DFT results

Li1 Mg1 N1 in No. 216
functional: DFT (PBEsol)
ΔHf: -0.7 eV/atom

Ag2 In1 Sn1 in No. 123
functional: DFT (PBE)
density of states within about 0.2 eV of the Fermi energy: 0.371 states/eV per atom
mean carrier speed at the Fermi energy: 10.96 10⁵ m/s

Ni2TlS2 in I4/mmm
functional: PET-OMAD-S (machine-learned potential)
C44: 9.96 GPa
Poisson's ratio from the Hill-averaged bulk and shear moduli: 0.395
polycrystalline longitudinal sound velocity: 3.131 km s⁻¹
polycrystalline transverse sound velocity: 1.306 km s⁻¹
Debye temperature from elastic constants: 170.0 K
lab value: Debye temperature 197 K (ThCr2Si2-type tetragonal, single crystal, calorimetric, specific heat at 1 T)

Br4 K2 Pd1 in No. 123, +2% uniaxial strain along [001]
functional: SevenNet-l3i5 (machine-learned potential)
E_strained − E_unstrained: 0.736 meV/atom
uniaxial stress σ (positive in tension): 0.324 GPa

D022 VAl3 in I4/mmm, +4.5% uniaxial strain along [110]
functional: DFT (PBE)
mean carrier speed at the Fermi energy: 2.013 10⁵ m/s
E_strained − E_unstrained: 22.93 meV/atom
uniaxial stress σ (positive in tension): 10.40 GPa

TaWN in P3m1
functional: DFT (PBEsol)
Debye temperature from elastic constants: 361.7 K

C1 N2 Nb1 Ti2 in No. 139
functional: DFT (PBEsol)
density of states within about 0.2 eV of the Fermi energy: 0.344 states/eV per atom
arithmetic mean of the Voigt and Reuss shear moduli: 205.4 GPa
polycrystalline Young's modulus (Hill): 502.9 GPa
C11: 564.0 GPa
C12: 230.4 GPa
C13: 114.9 GPa

γ-CuTi-type ZrAg, +2.4% uniaxial strain along [110]
functional: DFT (PBEsol)
electron-phonon interaction constant lambda: 0.276
mean free path le of conduction electrons at 300 K: 8.666 nm

wurtzite ZnO in P63mc, -1% biaxial strain in the (0001) plane
functional: HSE06 hybrid DFT
calculated minimum vertical band gap: 2.507 eV
lab value: unstrained ZnO (P63mc): band gap 3.2 eV (300 K)

zircon-type LuVO4
functional: DFT-LDA
ΔHf: -3.3 eV/atom

K3OI in Pm-3m, at 4 GPa
functional: r2SCAN meta-GGA
calculated VBM–CBM gap: 2.0 eV

rock-salt MgS in Fm-3m, +1% uniaxial strain along [001]
functional: DFT (PBEsol)
calculated minimum vertical band gap: 3.619 eV

GaBP2 in P3m1
functional: DFT-LDA
remark: without LO-TO splitting
maximum zone-center phonon frequency (no LO-TO splitting): 716 cm-1

zinc-blende CdS in F-43m
functional: DFT (PBEsol)
C44: 26.56 GPa
Poisson's ratio from the Hill-averaged bulk and shear moduli: 0.370
polycrystalline longitudinal sound velocity: 4.206 km s⁻¹
polycrystalline transverse sound velocity: 1.911 km s⁻¹
Debye temperature from elastic constants: 220.0 K
lab value: CdS (P63mc): Poisson's ratio 0.38, longitudinal speed of sound 4.5 km/s (300 K), transverse speed of sound 1.8 km/s (300 K); CdS (wurtzite, P63mc): Debye temperature 215 K (calorimetric, low-temperature limit)

Al1 B2 N3 in No. 119, -0.5% biaxial strain in the (100) plane
functional: DFT (PBEsol)
remark: without LO-TO splitting
maximum zone-center phonon frequency (no LO-TO splitting): 1112 cm-1

half-Heusler TiPtGe
functional: HSE06 hybrid DFT
calculated VBM–CBM gap: 1.7 eV